crystal	space group	case	functional	remark	result	observed
Rb2Cs2PBr	R-3m	-	PET-MAD-S 1.6 (machine-learned potential)	-	ΔHf -0.89 eV/atom	-
La4Se3	R-3m	-	PET-OMat-S (machine-learned potential)	without LO-TO splitting	ω_max(Γ) 177 cm-1	-
Co3Ni4Cu	P4mm	ε_[100] = -2%, uniaxial	EAM (force field)	-	average volume per atom 11.0 A^3/atom	-
Pt6GeSi2	P-6	+3% biaxial strain in the (0001) plane, other dimensions held	DFT-PBEsol	-	computed energy band gap 0.00 eV	-
Mg3ZnO4	Pm-3m	-	MACE-MPA-0 (machine-learned potential)	-	K0 156 GPa	-
SiGe5N8	Pm	(010) in-plane biaxial strain of +1.5%, no out-of-plane cell relaxation	DFT-r2SCAN	-	computed energy band gap 2.60 eV	-
Ga7As2Sb5	R3m	lattice fixed to that of In7As2Sb5	DFT-PBE	-	mean NN distance 2.771 Å; mean Ga-site bond distance (CN = 4) 2.821 Å	-
cubic double perovskite ScPb2SbO6	-	-	DFT (LDA)	-	computed energy band gap 2.55 eV	-
beta-indium(II) selenide	-	-	HSEsol	-	computed energy band gap 1.01 eV	band gap 1.27 eV (300 K, optical absorption)
hcp metallic silver	P63/mmc	-	DFT (LDA)	-	DOS within ~0.2 eV of EF 0.294 states/eV per atom; Fermi velocity averaged over the Fermi surface 12.94 10⁵ m/s	-
BiRuO3	R3m	-	DFT-PBEsol	-	magnetic moment per atom 0.08 μ_B/atom	-
Ge3Si	Cm	-	DFT-PBE	-	polycrystalline shear wave velocity 3.377 km s⁻¹; elastic-constant Debye temperature TD 390.9 K	-
GeSi2N4	Pm	-1.5% biaxial strain in the (010) plane	DFT-PBE	-	average electron effective mass 0.42 m_e	-
simple cubic elemental bismuth	Pm-3m	-	DFT-PBEsol	-	unit-cell parameter a 3.222 Å; density 10.37 g cm⁻³; mean NN distance 3.222 Å	Bi (R-3m): density 9750 kg/m³ (at STP)
Heusler MnNi2Si	-	-	rSCAN	-	computed energy band gap 0.00 eV	-
Li5TiNAs2	P4/mmm	-	DFT-r2SCAN	-	ΔHf -0.82 eV/atom	-
SnGeSb4Te8	Cm	+2.4% biaxial strain in the (001) plane	DFT-PBEsol	-	average volume per atom 33.2 A^3/atom	-
Ba3ZrTi2O9	P4mm	-	DFT-r2SCAN	-	average volume per atom 13.5 A^3/atom	-
TaNbC2	P-6m2	(0001)-plane biaxial strain: -1.6%	PW91	-	average volume per atom 11.3 A^3/atom	-
hcp nickel	P63/mmc	-	DFT-PBE	-	magnetic moment per atom 0.61 μ_B/atom	Ni (Fm-3m): saturation moment per atom 0.62 μB (ground state)
NaNbO3	R3m	-	DFT-PBE	-	average volume per atom 12.8 A^3/atom	NaNbO3 (Pbcm): volume 11.89 Å³/atom (diffraction)
Sc2CN	R-3m	-	DFT (LDA)	-	lowest optical phonon frequency at Γ (imaginary shown as negative) 233.6 cm-1	-
Hf2Ge2SeS	P4mm	-	DFT-PBE	doubtful	DOS within ~0.2 eV of EF 0.118 states/eV per atom	-
Pb2SSe	R-3m	(0001)-plane biaxial strain: -0.75%	DFT-PBE	-	elastic strain energy 0.791 meV/atom; average of the two in-plane principal stresses (tension taken as positive) -0.570 GPa	-